{"compound": "Fe1 O3 Pb1", "space_group": "Pm-3m, no. 221", "method": "rSCAN", "volume [Å³/atom]": 11.4}
{"compound": "Cu1 F6 Sn1", "space_group": "P-1, no. 2", "method": "CHGNet 0.3.0 (machine-learned potential)", "lowest q = 0 optical phonon frequency ν_opt (minus sign if imaginary) [1/cm]": 78.76}
{"compound": "B1 Ga3 P4", "space_group": "P-4m2, no. 115", "system": "(001)-plane biaxial strain: +1.5%", "method": "GW (G₀W₀@HSE06)", "calculated band-gap energy [eV]": 1.64}
{"compound": "Ga1 Ni1 Ti1", "space_group": "P-62m, no. 189", "method": "TASK", "N(E) within ~0.2 eV of EF [states/eV per atom]": 0.561}
{"compound": "Cs1 F6 Tl1 Zr1", "space_group": "P312, no. 149", "method": "DFT (PBEsol)", "volume [Å³/atom]": 23.8}
{"compound": "cubic barium fluoride", "system": "(110)-plane biaxial strain: -0.8%", "method": "PET-OMat-S (machine-learned potential)", "remark": "without LO-TO splitting", "highest Γ-point phonon frequency [1/cm]": 242, "experimental value": "unstrained BaF2 (fluorite, Fm-3m): highest zone-centre phonon 240.9 cm⁻¹ (single crystal, 300 K, Raman spectroscopy)"}
{"compound": "BaCuSb", "space_group": "P-6m2", "method": "rSCAN", "volume [Å³/atom]": 29.2}
{"compound": "Au1 Hf1 In1", "space_group": "F-43m, no. 216", "system": "(001)-plane biaxial strain: +2%", "method": "DFT (r2SCAN)", "energy relative to the unstrained structure [meV atom⁻¹]": 9.898, "mean in-plane stress σ∥ (positive = tensile) [GPa]": 3.572}
{"compound": "V2MoN3", "space_group": "R32", "method": "PBEsol+DMFT", "largest local d moment surviving at long times in the paramagnet [μ_B]": 0.094, "largest equal-time local magnetic moment of any d shell [μ_B]": 1.678, "quasiparticle mass enhancement 1/Z": 1.196}
{"compound": "PdSe2 (palladium diselenide)", "space_group": "P21/c, no. 14", "system": "+2% (001) biaxial strain, out-of-plane dimension fixed", "method": "optB88-vdW", "remark": "without LO-TO splitting", "highest Γ-point phonon frequency [1/cm]": 230, "experimental value": "unstrained PdSe2 (orthorhombic puckered pentagonal layered, Pbca): highest zone-centre phonon 271.5 cm⁻¹ (300 K, Raman)"}
{"compound": "Nb1 Ni1 Pt2", "space_group": "I-4m2, no. 119", "method": "DFT (r2SCAN)", "electron-phonon resistivity at 300 K [uOhm cm]": 17.9}
{"compound": "Pb1 Se2 Te2 Zn3", "space_group": "Amm2, no. 38", "method": "rSCAN", "remark": "doubtful: it includes the strain energy of another functional's geometry", "formation energy from the elements [eV atom⁻¹]": -0.55}
{"compound": "SiP", "space_group": "R3m", "method": "r²SCAN+rVV10", "formation energy from the elements [eV atom⁻¹]": -0.17, "experimental value": "SiP (Cmc21): formation enthalpy -61.9 kJ/mol, or -0.321 eV/atom (298 K)"}
{"compound": "In2 O6 Si1 Zn1", "space_group": "R3, no. 146", "method": "hybrid DFT (HSE06)", "calculated minimum vertical band gap [eV]": 3.780}
{"compound": "Nb3 Ti2", "space_group": "R-3m, no. 166", "method": "DFT (r2SCAN)", "N(E) within ~0.2 eV of EF [states/eV per atom]": 1.431, "ħω_p (directional average) [eV]": 4.838, "Drude ħω_p (ab-plane component) [eV]": 4.995, "c-axis Drude plasma frequency [eV]": 4.508, "⟨ρλ⟩ (orientational average) [10⁻¹⁶ Ω m²]": 8.236, "in-plane ρ0 × λ (⊥ c) [10⁻¹⁶ Ω m²]": 7.693}
{"compound": "ordered Hf0.5Zr0.5S2", "space_group": "P-3m1, no. 164", "method": "B3PW91", "calculated band-gap energy [eV]": 2.06}
{"compound": "Ba2 Bi1 K1 O5", "space_group": "Immm, no. 71", "system": "(010)-plane biaxial strain: -1%", "method": "MACE-MPA-0 (machine-learned potential)", "energy relative to the unstrained structure [meV atom⁻¹]": 1.835, "mean in-plane stress σ∥ (positive = tensile) [GPa]": -1.498}
{"compound": "Co2 Cu2 Ni1 Pt1", "space_group": "P4/mmm, no. 123", "method": "MACE-MPA-0 (machine-learned potential)", "volume [Å³/atom]": 12.2}
{"compound": "La2 Pd1 Sn1", "space_group": "P4/mmm, no. 123", "method": "hybrid DFT (HSE06)", "remark": "doubtful: it includes the strain energy of another functional's geometry", "Pd3Sn–La3Sn mixing energy (Pm-3m endmembers as reference) [meV atom⁻¹]": -196.6}
{"compound": "CaV2O6", "space_group": "C2/m", "system": "-3% biaxial strain in the (001) plane", "method": "hybrid DFT (HSE06)", "calculated minimum vertical band gap [eV]": 4.600}
{"compound": "BiSF", "space_group": "P63mc", "method": "optPBE-vdW", "calculated band-gap energy [eV]": 1.76}
{"compound": "Al2 Co1", "space_group": "Cmcm, no. 63", "method": "DFT-LDA", "calculated band-gap energy [eV]": 0.00}
{"compound": "ordered VTa0.5Nb0.5C2", "space_group": "Pmm2, no. 25", "method": "MACE-MPA-0 (machine-learned potential)", "remark": "without LO-TO splitting", "highest Γ-point phonon frequency [1/cm]": 643}
{"compound": "Mo1 Ni1", "space_group": "Pmma, no. 51", "system": "[001]–[100] shear strain: +2.25%", "method": "revTPSS", "N(E) within ~0.2 eV of EF [states/eV per atom]": 0.887, "Fermi velocity averaged over the Fermi surface [10⁵ m/s]": 3.248}
{"compound": "Ba2AlTaO6 (barium aluminum tantalate)", "space_group": "Fm-3m, no. 225", "system": "in the Sr2AlTaO6 lattice", "method": "DFT (r2SCAN)", "average nearest-neighbor distance [Å]": 2.089, "average of the 12 shortest interatomic distances from the Ba site [Å]": 2.753}
{"compound": "In4N2AsSb", "space_group": "Pmm2", "method": "hybrid DFT (HSE06)", "remark": "without LO-TO splitting", "highest Γ-point phonon frequency [1/cm]": 447}
{"compound": "P2Te2S", "space_group": "R-3m", "method": "vdW-DF2", "formation energy from the elements [eV atom⁻¹]": 0.17}
{"compound": "Cu1 Ga1 Se1 Te1", "space_group": "Cc, no. 9", "method": "DFT-LDA", "remark": "doubtful: the gap is so narrow that the bands may be inverted", "conduction-band effective mass [m_0]": 0.04}
{"compound": "FrFeF6", "space_group": "R-3m", "method": "r²SCAN+rVV10", "formation energy from the elements [eV atom⁻¹]": -2.41}
{"compound": "Pd1 Se4 Sn1", "space_group": "C2/m, no. 12", "method": "HSE06+D3(BJ)", "lowest q = 0 optical phonon frequency ν_opt (minus sign if imaginary) [1/cm]": 80.69}
{"compound": "Cu2 Hg1 S4 Si1", "space_group": "Pc, no. 7", "method": "hybrid DFT (HSE06)", "lowest q = 0 optical phonon frequency ν_opt (minus sign if imaginary) [1/cm]": 40.67}
{"compound": "V3CN2", "space_group": "Amm2", "method": "DFT (r2SCAN)", "volume [Å³/atom]": 9.4}